Calculated properties

compound & space group & system & method & average volume per atom [Å^3/atom] & experiment \\
\hline
TaNbGa6 & Cmmm & 1 + 1 superlattice & PET-OMat-S (machine-learned potential) & 16.1 & - \\
ordered Hg$_{0.5}$Mg$_{0.5}$S & P6$_{3}$mc & - & GGA-PBEsol & 24.0 & - \\
HfTiZr2N4 & Cm & 1 + 1 superlattice & r²SCAN & 11.4 & - \\
rock-salt zirconium mononitride & Fm$\bar{3}$m & - & GGA-PBE & 12.1 & volume 11.99 Å³/atom (diffraction) \\
ordered In$_{0.5}$Ga$_{0.25}$Al$_{0.25}$As & Cm & - & PET-OMat-S (machine-learned potential) & 26.6 & - \\
ZrNbN2 & P-6m2 & - & PET-OMat-S (machine-learned potential) & 11.5 & - \\
ordered Hf$_{1.5}$Zr$_{0.5}$CN & Pm & - & GGA-PBE & 12.1 & - \\
MgCdHgTe3 & Imm2 & - & r²SCAN & 34.8 & - \\
TiGe & F-43m & - & MACE-MPA-0 (machine-learned potential) & 25.8 & - \\
ordered In$_{0.5}$Al$_{0.25}$Ga$_{0.25}$As$_{0.25}$Sb$_{0.75}$ & Pmm2 & (1+1) SL & GGA-PBE & 31.4 & - \\
Co$_{2}$Fe$_{2}$Ni$_{2}$PdPt & Pmmm & (2+2) SL & PET-OMat-S (machine-learned potential) & 12.3 & - \\
ordered SnPbSSe$_{0.5}$Te$_{0.5}$ & Pm & (2+2) SL & PET-OMAD-S (machine-learned potential) & 28.0 & - \\